With DFT (PBEsol), we obtain for trigonal GaAl3SbAs3 [P3m1] (remark: without LO-TO splitting) an ω_max(Γ) of 366 cm⁻¹.
Calculations on cubic bismuth iridate [Fd-3m] with DFT (r2SCAN) yield an optical reflectance for 589 nm light of 10.77 %, an optical constant n at 589 nm of 1.892, an optical constant n at 193 nm of 1.777 and an optical extinction coefficient at a wavelength of 193 nm of 1.925.
Calculations on triclinic C15H10O2 [P-1] (under an applied pressure of 1 GPa) with r2SCAN+D3(BJ)-ATM yield a volume of 8.8 Å^3/atom. In the lab, C15H10O2 (P-1) at ambient pressure shows a volume of 9.78 Å³/atom (296 K, diffraction).
Calculations on monoclinic CuAgSi4Sb6 [Cm] with DFT (PBEsol) yield a DOS within ~0.4 eV of EF of 0.201 states/eV per atom.
Calculations on Mg2ScWO6 [R3] (R3 order with 12% unlike pairs) with DFT (PBEsol) yield a volume of 11.6 Å^3/atom.
Calculations on monoclinic OsGaO4 [P21/c] (-0.5% (100) biaxial strain) with PET-MAD-S 1.6 (machine-learned potential) yield a strain energy of 0.638 meV per atom and a mean in-plane stress σ∥ (positive = tensile) of -2.062 GPa.
With hybrid DFT (HSE06), we obtain for orthorhombic Hf4CoNi3Si4 [Pmm2] (keeping the V4CoNi3Si4 lattice) a DOS within ~0.4 eV of EF of 0.260 states/eV per atom.
With DFT (r2SCAN), we obtain for tetragonal Bi2RuFeO6 [P4/mmm] (under an applied pressure of 20 GPa) a DOS within ~0.2 eV of EF of 0.251 states/eV per atom, a spin polarisation near the Fermi level of -46.01 % and a largest on-site spin moment of 3.860 Bohr magnetons.
Calculations on tetragonal Cs2NaVClF5 [I4mm] (AFM, alternating (001) planes) with DFT (PBEsol) yield a largest on-site spin moment of 1.778 Bohr magnetons and a total energy referenced to the ferromagnetically initialised calculation of -0.35 meV per V atom.
Calculations on triclinic C10H14FeN4O12 [P-1] with PBEsol+DMFT yield a theoretical E_gap of 1.33 eV.
Calculations on rhombohedral CeOI2 [R3m] with rev-vdW-DF2 yield a GH of 17.38 GPa, a VRH Young's modulus of 45.35 GPa, an elastic constant C11 of 117.3 GPa, an elastic constant C12 of 61.91 GPa and an elastic constant C13 of 10.35 GPa.
With r2SCAN+D3(BJ), we obtain for PS3F [Pc] (+2.4% biaxial strain in the (100) plane) a theoretical direct band gap of 2.487 eV.
Calculations on rhombohedral antimony(III) telluride [R-3m] with SCAN (remark: doubtful) yield a DOS within ~0.2 eV of EF of 0.267 states/eV per atom.
With MACE-MPA-0 (machine-learned potential), we obtain for Cu2ZnCl4 [I-42m] a GH of 9.46 GPa, a VRH Young's modulus of 23.61 GPa, an elastic constant C11 of 22.98 GPa, an elastic constant C12 of 8.63 GPa, an elastic constant C13 of 13.30 GPa and an elastic constant C33 of 25.59 GPa.
With DFT (PBEsol), we obtain for monoclinic InGa3Al4As8 [C2] (under an applied pressure of 1.5 GPa) a theoretical E_gap of 0.88 eV.
Calculations on orthorhombic PbAg2AlSe4 [I222] with r2SCAN-L yield a volume of 24.7 Å^3/atom.
With optB86b-vdW+SOC, we obtain for orthorhombic CaCu3O4 [Cmmm] (ε_[010] = -1.5%, uniaxial) a magnetization M of 0.04 Bohr magnetons per atom.
Calculations on Ta2GaC MAX phase (+2.25% uniaxial deformation along [1-100], cell otherwise fixed) with DFT (PBEsol) yield a DOS within ~0.2 eV of EF of 0.397 states/eV per atom, a strain energy of 7.183 meV per atom and an axial stress under uniaxial loading (tensile positive) of 7.353 GPa.
With rev-vdW-DF2, we obtain for triclinic C2H9N5S7 [P-1] (remark: doubtful: it includes the strain energy of another functional's geometry) a formation energy per atom of 0.07 eV/atom.
Calculations on TlSbF8 [Amm2] with DFT-LDA (remark: doubtful: it relaxed to a cell whose proportions differ from the given one's by over 8%) yield a theoretical direct band gap of 2.159 eV.
Calculations on CaLiSeF [P4/nmm] with WC (remark: without LO-TO splitting) yield an ω_max(Γ) of 454 cm⁻¹.
Calculations on hexagonal Al2MoC2 [P-6m2] with DFT-LDA (remark: doubtful: it includes the strain energy of another functional's geometry) yield a formation energy per atom of 0.17 eV/atom.
With hybrid DFT (HSE06), we obtain for Al2O [I41/amd] a DOS within ~0.2 eV of EF of 0.024 states/eV per atom.
Calculations on monoclinic Ga5AlN2As4 [Cm] (ε_[001] = -1.5%, uniaxial) with DFT (r2SCAN) yield a first-shell As bond distance (max.) of 2.496 Å and a mean transverse strain ε_trans of 0.396 %.